DFT results

Ti4AlC2Bi [P-6m2, no. 187] | PBEsol | ΔEf: -0.66 eV per atom
HfNbTi2O8 [Cm] | PBE (remark: doubtful: it includes the strain energy of another functional's geometry) | ΔEf: -2.96 eV per atom
BaCr3O7 [Pmmn] | PBE+U | ΔEf: -2.16 eV per atom
L12 Pt3Pd | PET-OMat-S (machine-learned potential) | ΔEf: -0.04 eV per atom
intermetallic NiCuAl2 [Cm, no. 8] | RPBE (remark: doubtful: it includes the strain energy of another functional's geometry) | ΔEf: -0.37 eV per atom
PbYAsI2 [P-6m2, no. 187] | rVV10 | ΔEf: -0.65 eV per atom
Bi2Sb4SeTe8 [Cm] | PET-OMat-S+D3(BJ) (machine-learned potential) | ΔEf: -0.17 eV per atom
AuCu2Br3 (gold copper bromide) [P3m1, no. 156] | PBE (remark: doubtful: it includes the strain energy of another functional's geometry) | ΔEf: -0.16 eV per atom
In2GaAlS6 (indium gallium aluminum sulfide) [P-6m2, no. 187] | PBE | ΔEf: -0.59 eV per atom
PbHf2SiO8 [Imm2] | PBE (remark: doubtful: it includes the strain energy of another functional's geometry) | ΔEf: -2.42 eV per atom
CuFeSbAs [P3m1, no. 156] | PET-OMat-S (machine-learned potential) | ΔEf: 0.04 eV per atom
MgGeN2 [P3m1, no. 156] | LDA | ΔEf: -0.66 eV per atom
Co3Ti3Ge2Si [P-6, no. 174] | LDA (remark: doubtful: it includes the strain energy of another functional's geometry) | ΔEf: -0.75 eV per atom
Hg2TeS [P-4m2, no. 115] | PBEsol (remark: doubtful: it includes the strain energy of another functional's geometry) | ΔEf: -0.15 eV per atom
intermetallic Fe4Pt [I4/mmm, no. 139] | LDA (remark: doubtful: it includes the strain energy of another functional's geometry) | ΔEf: 0.01 eV per atom
cubic GaN | r2SCAN+D3(BJ) (remark: doubtful: it includes the strain energy of another functional's geometry) | ΔEf: -0.65 eV per atom; vs observed: GaN (P63mc): formation enthalpy -130 kJ/mol (a quantity whose measured values have been debated)
AuGaCl4 [C2/m] | PET-MAD-S 1.6 (machine-learned potential) (remark: doubtful: it includes the strain energy of another functional's geometry) | ΔEf: -0.80 eV per atom
InGaBP3 [P3m1] | PBEsol | ΔEf: -0.03 eV per atom
Pr2MgSnO6 (praseodymium magnesium tin oxide) [P4/mmm, no. 123] | PBEsol | ΔEf: -2.62 eV per atom
W2Sn2S7Se [P3m1, no. 156] | LDA (remark: doubtful: it includes the strain energy of another functional's geometry) | ΔEf: -0.49 eV per atom
SrLaZnTaO6 [F-43m] | MACE-MPA-0 (machine-learned potential) | ΔEf: -2.89 eV per atom
TiTa [P4/mmm] | PBE | ΔEf: 0.12 eV per atom
WSnS2Se2 [P3m1, no. 156] | LDA (remark: doubtful: it includes the strain energy of another functional's geometry) | ΔEf: -0.35 eV per atom
AlGaB2N4 [P-6m2, no. 187] | MACE-MPA-0 (machine-learned potential) (remark: doubtful: it includes the strain energy of another functional's geometry) | ΔEf: -0.18 eV per atom